First-principles data

| formula | symmetry | system | lab value | theory | remark | result |
|---|---|---|---|---|---|---|
| La₄Ga₂O | No. 139 | - | - | MACE-MPA-0 (machine-learned potential) | - | lowest zone-center optical phonon frequency (negative if imaginary) 34.01 cm⁻¹ |
| AlIn₂Sb₃ | No. 44 | - | - | DFT (PBEsol) | - | average volume per atom 25.7 A^3/atom |
| Sr₂ZrPdO₆ | No. 123 | ordered, space group P4/mmm, 67% unlike pairs | - | PBEsol+DMFT | - | calculated band gap 0.46 eV |
| Mo₄IrCoSi₂ | No. 115 | - | - | DFT-LDA | doubtful: it includes the strain energy of another functional's geometry | formation energy -0.09 eV per atom |
| NaCl-type InP | - | - | InP (F-43m): volume = 25.03 Å³/atom (diffraction) | r2SCAN-L | - | average volume per atom 20.9 A^3/atom |
| MgSnF₆ | No. 149 | - | - | PBE0 | - | calculated minimum direct band gap 8.354 eV |
| YbI₂ | No. 58 | under +1.8% shear between [001] and [100] | - | HSE06 hybrid DFT | - | median optical excitation energy 7.903 eV; energy relative to the unstrained structure 0.330 meV atom⁻¹; tangential stress 0.140 GPa |
| ZrNi6Zn | P-6m2 | - | - | HSE06 hybrid DFT | - | magnetic moment per atom 0.22 μB per atom |
| La5AgS8 | I-4 | +0.8% biaxial strain in the (100) plane | - | HSE06 hybrid DFT | - | average volume per atom 23.7 A^3/atom |
| Mg3RuPd2InGe2 | Amm2 | - | - | r2SCAN meta-GGA | - | average volume per atom 16.8 A^3/atom |
| Y₄As₃Bi | No. 65 | - | - | HSE06 hybrid DFT | - | density of states N(E) averaged over approximately E_F ± 0.2 eV 0.068 states/eV per atom |
| SrPd₄O₈ | No. 166 | - | - | CHGNet 0.3.0 (machine-learned potential) | - | average volume per atom 15.0 A^3/atom |
| Ag₂CdGeSeTe₃ | No. 8 | ordered, space group Cm, 50% unlike pairs | - | HSE06 hybrid DFT | - | calculated band gap 0.59 eV |
| Ba₃ZrTi₂O₉ | No. 25 | biaxial ε_∥ = +2%, (010) plane | - | r2SCAN meta-GGA | - | average volume per atom 14.1 A^3/atom |
| CuAlF₆ | No. 143 | - | - | DFT (PBEsol) | - | calculated band gap 0.00 eV |
| NaLiGeTeO₆ | No. 146 | - | - | SevenNet-l3i5 (machine-learned potential) | - | formation energy -1.57 eV per atom |